According to DFT-r2SCAN, Ag3Ni2In [P-6m2] (-1% biaxial strain in the (0001) plane) has a V/N of 15.6 A^3/atom.

At the DFT-PBE level, MgO3Zn2 [Cmc21, no. 36] shows a calculated electronic band gap of 1.50 eV. Experiment gives MgO3Zn2 (alloy, P63mc) a band gap of 3.99 eV (film, optical transmission).

At the PET-MAD-S 1.6 (machine-learned potential) level, CNNbTa [P3m1, no. 156] ((10-10) plane strained biaxially by -2.4%) shows an elastic strain energy of 12.93 meV/atom and a ⟨σ_∥⟩ (tension positive) of -6.061 GPa.

At the DFT-PBEsol level, Cd3MgO8Zn4 [Pm, no. 6] shows a formation energy from the elements of -1.43 eV atom⁻¹.

According to LAK, HfMoSe6Sn [P3m1, no. 156] (remark: doubtful: it includes the strain energy of another functional's geometry) has a formation energy from the elements of -0.65 eV atom⁻¹.

According to DFT-PBEsol, GeN2OSi [Cc, no. 9] ((001) plane strained biaxially by +1%) has a d_max from O to its first coordination shell of 1.773 angstrom and a perpendicular strain ε_⊥ along the (001) normal of -0.236 %.

At the DFT-PBE level, willemite-II N4Si3 [I-43d, no. 220] (ε_[001] = +2.4%, uniaxial) shows a ρ of 3.387 g/cc, an average nearest-neighbor distance of 1.757 angstrom, a shortest Si–neighbor distance in the first coordination shell of 1.756 angstrom, a d_max from Si to its first coordination shell of 1.762 angstrom and an avg. transverse strain ε_T of -0.822 %. Measurements on unstrained N4Si3 (phase not stated) find a density of 3.18 g/cm³ (ceramic, >99% pure).

At the DFT-r2SCAN level, BrPPbSr [Pmm2, no. 25] (at the lattice parameters of BaPbPBr) shows an average nearest-neighbor distance of 2.839 angstrom and an average distance from the Sr site to its 4 nearest neighbors of 2.994 angstrom.

At the vdW-DF level, Pt3S6Se2Ti [P3m1, no. 156] shows a calculated electronic band gap of 0.00 eV.

According to DFT (LDA), GeHfO7Sc2 [Cm, no. 8] has a V/N of 13.0 A^3/atom.

At the MACE-MPA-0 (machine-learned potential) level, cubic perovskite CsF3Mg (+3% [111] uniaxial strain, lateral dimensions fixed) shows an elastic strain energy of 4.789 meV/atom and a tension-positive uniaxial stress of 3.269 GPa.

According to DFT-PBEsol, cubic BaSnO3 [Pm-3m] (-1% uniaxial strain along [111]) has an elastic strain energy of 1.163 meV/atom and a tension-positive uniaxial stress of -2.453 GPa.